Calculated properties

According to DFT-r2SCAN, In4Al3P4Bi3 [R3m] (remark: without LO-TO splitting) has a highest optical phonon frequency at Γ of 429 cm^-1. At the GFN1-xTB (tight binding) level, GeBi2Te4 [R-3m] (remark: without LO-TO splitting) shows a highest optical phonon frequency at Γ of 181 cm^-1. Experimentally, it has a highest zone-centre phonon of 152 cm⁻¹ (single crystal, 300 K, Raman scattering). At the DFT-PBEsol level, In3GaAsSb3 [R3m] (remark: without LO-TO splitting) shows a highest optical phonon frequency at Γ of 206 cm^-1. According to DFT-r2SCAN, wolframite-type MgMoO4 [P2/c] (-2.4% biaxial strain in the (001) plane) (remark: without LO-TO splitting) has a highest optical phonon frequency at Γ of 925 cm^-1. At the DFT-r2SCAN level, orthorhombic Hg3Cd2S3Se2 [Imm2, orthorhombic] ((001) plane strained biaxially by -2.4%) (remark: without LO-TO splitting) shows a highest optical phonon frequency at Γ of 277 cm^-1. According to DFT-PBEsol, tetragonal Pt5CdAs [P4/mmm, tetragonal] (lattice fixed to that of CdPt5P) (remark: without LO-TO splitting) has a highest optical phonon frequency at Γ of 260 cm^-1. At the SevenNet-l3i5 (machine-learned potential) level, LaGaF6 [Fm-3m] (remark: without LO-TO splitting) shows a highest optical phonon frequency at Γ of 613 cm^-1. According to DFT-HSE06, Cd3Zn3S2Te4 [P3m1] (+2.25% shear strain between [1-100] and [0001]) (remark: without LO-TO splitting) has a highest optical phonon frequency at Γ of 313 cm^-1. According to DFT-r2SCAN, rhombohedral Ga5P2As2Sb [R3m, rhombohedral] ((10-10) plane strained biaxially by +1%) (remark: without LO-TO splitting) has a highest optical phonon frequency at Γ of 360 cm^-1. According to DFT-r2SCAN, tetragonal BaZrO3 (BZO) [I4/mcm, tetragonal] ((001) plane strained biaxially by -1.5%) (remark: without LO-TO splitting) has a highest optical phonon frequency at Γ of 814 cm^-1. Experiment gives unstrained BaZrO3 (cubic perovskite, Pm-3m) a highest zone-centre phonon of 516 cm⁻¹ (single crystal, infrared reflectivity with Kramers-Kronig analysis). According to PET-OMat-S (machine-learned potential), Cd4SSe3 [R3m] (+2% biaxial strain in the (0001) plane, other dimensions held) (remark: without LO-TO splitting) has a highest optical phonon frequency at Γ of 246 cm^-1. According to DFT-PBEsol, Sr2CuZn [R3m] (remark: without LO-TO splitting) has a highest optical phonon frequency at Γ of 179 cm^-1. According to DFT-r2SCAN, cubic AgLaMg2 [F-43m, cubic] (remark: without LO-TO splitting) has a highest optical phonon frequency at Γ of 219 cm^-1. At the DFT-r2SCAN level, cubic BiPtMgLi [F-43m, cubic] (remark: without LO-TO splitting) shows a highest optical phonon frequency at Γ of 290 cm^-1. At the DFT-r2SCAN level, Ni3In [Pm-3m] (-2.4% uniaxial strain along [001]) (remark: without LO-TO splitting) shows a highest optical phonon frequency at Γ of 263 cm^-1. At the rVV10 level, Sc2AsPSe8 [P1] (remark: without LO-TO splitting) shows a highest optical phonon frequency at Γ of 376 cm^-1. According to DFT-PBEsol, orthorhombic Ti2CaN3 [Immm, orthorhombic] (remark: without LO-TO splitting) has a highest optical phonon frequency at Γ of 683 cm^-1. According to PET-OMAD-S (machine-learned potential), tetragonal Cu2LaSiAs [I4mm, tetragonal] (remark: without LO-TO splitting) has a highest optical phonon frequency at Γ of 334 cm^-1. At the PET-OMAD-S (machine-learned potential) level, tetragonal Zn5S4Se [I-4, tetragonal] (remark: without LO-TO splitting) shows a highest optical phonon frequency at Γ of 330 cm^-1. According to PET-MAD-S 1.6 (machine-learned potential), trigonal Mg3PbSeTe3 [P3m1, trigonal] (lattice fixed to that of HgMg3SeTe3) (remark: without LO-TO splitting) has a highest optical phonon frequency at Γ of 314 cm^-1. According to PET-OMAD-S+D3(BJ) (machine-learned potential), In3Al3Sb2As4 [P3m1] (remark: without LO-TO splitting) has a highest optical phonon frequency at Γ of 365 cm^-1. According to DFT-PBEsol, orthorhombic MoHf2 [Cmcm, orthorhombic] (+2% [010] uniaxial strain, lateral dimensions fixed) (remark: without LO-TO splitting) has a highest optical phonon frequency at Γ of 180 cm^-1. At the DFT-r2SCAN level, cubic Zn4Mo [Im-3m, cubic] (remark: without LO-TO splitting) shows a highest optical phonon frequency at Γ of 281 cm^-1. At the PET-OMat-S (machine-learned potential) level, orthorhombic HfGeO4 (hafnium germanate) [Pmmm, orthorhombic] (remark: without LO-TO splitting) shows a highest optical phonon frequency at Γ of 857 cm^-1. At the DFT-PBEsol level, orthorhombic Sn2Au [Pnnm, orthorhombic] ((010) plane strained biaxially by +4.5%) (remark: without LO-TO splitting) shows a highest optical phonon frequency at Γ of 160 cm^-1. At the DFT-r2SCAN level, monoclinic Pb5SrTe6 [C2/m, monoclinic] (under an applied pressure of 1.5 GPa) (remark: without LO-TO splitting) shows a highest optical phonon frequency at Γ of 132 cm^-1. At the MACE-MPA-0 (machine-learned potential) level, rhombohedral TiLa2CaO6 [R-3, rhombohedral] (remark: without LO-TO splitting) shows a highest optical phonon frequency at Γ of 661 cm^-1. According to DFT-r2SCAN, hexagonal Na2ZrF6 (disodium hexafluorozirconate) [P-62m, hexagonal] (remark: without LO-TO splitting) has a highest optical phonon frequency at Γ of 509 cm^-1. According to r²SCAN+rVV10, rhombohedral BiSn2SbS5 [R3m, rhombohedral] (remark: without LO-TO splitting) has a highest optical phonon frequency at Γ of 285 cm^-1. According to SevenNet-0 (machine-learned potential), PdCo8 [I4/mmm] (+3% biaxial strain in the (001) plane, other dimensions held) (remark: without LO-TO splitting) has a highest optical phonon frequency at Γ of 230 cm^-1. According to PET-MAD-S 1.6 (machine-learned potential), orthorhombic BaTeI [Immm, orthorhombic] (remark: without LO-TO splitting) has a highest optical phonon frequency at Γ of 180 cm^-1. At the PET-MAD-S 1.6+D3(BJ) (machine-learned potential) level, monoclinic RhBr3 (rhodium tribromide) [C2/m, monoclinic] (remark: without LO-TO splitting) shows a highest optical phonon frequency at Γ of 246 cm^-1.